With MS2, we obtain for a lead-for-gallium substitution in MAX-phase Ti2CGa (25% Pb) a mean density of states in a window of roughly ±0.4 eV centred on E_F of 0.366 states/eV per atom.
With DFT (r2SCAN), we obtain for an indium-for-silicon substitution (site 2 of 2) in 4H-SiC (1 in 16) a lattice constant a of 3.103 Å, a lattice parameter c of 10.23 Å, a ⟨d_NN⟩ (dopant site, 4-fold coordination) of 2.119 Å and a relative change in volume per atom of 3.183 %.
Calculations on a perovskite LaLuO3(001) slab (8.7 Å film) with DFT-PBEsol yield a mean nearest-neighbour distance of 2.192 Å, a distance between the top and bottom atomic planes of the slab of 7.315 Å and a shortest nearest-neighbor distance of 2.068 Å.
Calculations on the (100) surface of Mg5Zn2O7 (space group C2/m) (9.4 Å film) with DFT-PBE yield a calculated VBM–CBM gap of 2.03 eV.
With DFT (r2SCAN), we obtain for Ta2Nb4AsP5 (space group Imm2, #44) a formation energy from the elements of -1.01 eV per atom.
With DFT-PBE, we obtain for Zn2LaCP (space group P4mm) an atomic volume of 18.6 Å3/atom.
With DFT (LDA), we obtain for a SnCdTe2(11-20) slab (space group R-3m, #166) (4.4 Å film) a valence band maximum below the vacuum level of 5.11 eV.
Calculations on a sodium-for-lithium substitution in wurtzite LiBr (space group P6_3mc, #186) (1 in 18) with DFT-PBEsol yield a substitution energy of 0.19 eV.
With DFT (r2SCAN), we obtain for a PtNiGeSi(010) slab (space group P2_1/m, #11) (3.5 Å film) a work function Φ of 4.68 eV.
With PET-OMAD-S+D3(BJ) (machine-learned potential), we obtain for a 2D sheet of rhombohedral Bi2Se3 (space group R-3m, #166) (1 layer) a formation energy from the elements of -0.27 eV per atom.
Calculations on AlScInN3 (space group P3m1, #156) with hybrid DFT (HSE06) yield a calculated largest energy gap near the Fermi level of 2.865 eV and a calculated highest occupied to lowest unoccupied eigenvalue gap of 2.865 eV.
With PBE+D3(BJ), we obtain for a 2D sheet of NbMoSe4 (space group Cm, #8) (2 layers) a mean density of states in a window of roughly ±0.2 eV centred on E_F of 0.644 states/eV per atom.
With HSE06+D3(BJ), we obtain for a (001)-oriented slab of SnO2 (about 8 Å thick, with S for the outermost O) a valence band maximum below the vacuum level of 7.24 eV.
Calculations on ZrVSi4 (space group F222, #22) with DFT-PBEsol yield an atomic volume of 14.4 Å3/atom.
Calculations on a C11b WSi2(001) slab (7.9 Å film) with DFT-PBE yield a surface energy σ of 2.43 J/m^2.
With HSE06@PBE, we obtain for ilmenite-type LiNbO3 (space group R-3, #148) a calculated VBM–CBM gap of 5.90 eV. In experiments on LiNbO3 (trigonal, R3c), the band gap is 4.0 eV.
Calculations on a chlorine-for-selenium substitution in a sheet of ordered W0.5Mo0.5SSe (under +2.25% of biaxial strain in its plane, 12.5% Cl) with hybrid DFT (HSE06) yield a valence band maximum below the vacuum level of 4.59 eV.
Calculations on a rocksalt LaP(110) slab (space group Fm-3m, #225) (12.7 Å film) with PW91 (remark: doubtful) yield a mean density of states in a window of roughly ±0.2 eV centred on E_F of 0.160 states/eV per atom.
Calculations on a PtCu2(010) slab (space group P2_1/m, #11) (4.1 Å film) with DFT-PBEsol yield a surface energy σ of 2.11 J/m^2.
With HSE06@PBE, we obtain for a 2D sheet of 2H beta-GaSe (1 layer) an electron affinity of 3.36 eV. Measurements on GaSe (phase not stated) find an electron affinity of 3.35 eV.
Calculations on a RhPb2(101) slab (space group I4/mcm, #140) (11.0 Å film) with DFT-PBEsol yield a calculated VBM–CBM gap of 0.00 eV. Experiment gives bulk RhPb2 (C16, I4/mcm) a band gap of 0 eV (a metal, no gap).
Calculations on MgCd2ZnSe4 (space group I-4) with DFT-PBE yield an atomic volume of 27.7 Å3/atom.
With DFT-PBE, we obtain for HfGeO4 (space group I4_1/a, #88) an atomic volume of 10.5 Å3/atom. Experimentally, HfGeO4 (I41/a) has a volume of 10.34 Å³/atom (diffraction).
Calculations on ordered Sn0.25Ge0.75S0.25Se0.75 (space group Pm, #6) with rVV10 yield a lattice constant a of 4.529 Å, a unit-cell parameter b of 3.966 Å, a lattice parameter c of 11.24 Å, a mass density of 4.981 g/cm³, a mean nearest-neighbour distance of 2.598 Å and a mean nearest-neighbour (NN) distance of sulfur for a coordination number of 3 of 2.524 Å.
With PBE+D3(BJ), we obtain for ordered W0.5Mo0.5O2 (space group Cm, #8) an atomic volume of 11.5 Å3/atom.
Calculations on ordered SnMoSe3.5S0.5 (space group Pm, #6) with revPBE (remark: doubtful: it includes the strain energy of another functional's geometry) yield a formation energy from the elements of -0.25 eV per atom.
With DFT (r2SCAN), we obtain for a Zr2CSn MAX phase(11-20) slab (8.4 Å film) a work function Φ of 3.50 eV.
Calculations on a neutral silver antisite on the yttrium site in YAu4Ag (space group F-43m, #216) (24-atom cell) with DFT-PBEsol yield an average outward breathing displacement of the defect's nearest neighbours of -0.032 Å and a largest host-atom relaxation distance of 0.352 Å.
Calculations on a 2D sheet of ordered Zr0.5Ti0.5SeTe (space group Pm, #6) (2 layers) with PBE+D3(BJ) yield a mean nearest-neighbour distance of 2.651 Å, a vertical height h between the lowest and highest atoms of 9.723 Å and an avg. interlayer spacing of 6.298 Å.
With HSE06@PBE, we obtain for an ordered Sn0.5Si0.5O2(100) slab (space group P-42_1m, #113) (9.1 Å film) an electron affinity of 5.19 eV.
With PET-OMat-S+D3(BJ) (machine-learned potential), we obtain for PbZnTe2 (space group P6_3mc, #186) an elastic stiffness constant C44 of 5.57 GPa and a Poisson's ratio from the Hill-averaged bulk and shear moduli of 0.317.
With RPBE, we obtain for CuPt-ordered Ga2AsSb (space group R3m) a calculated VBM–CBM gap of 0.00 eV. When GaAs0.5Sb0.5 (alloy, F-43m) is measured, the band gap is 0.81 eV.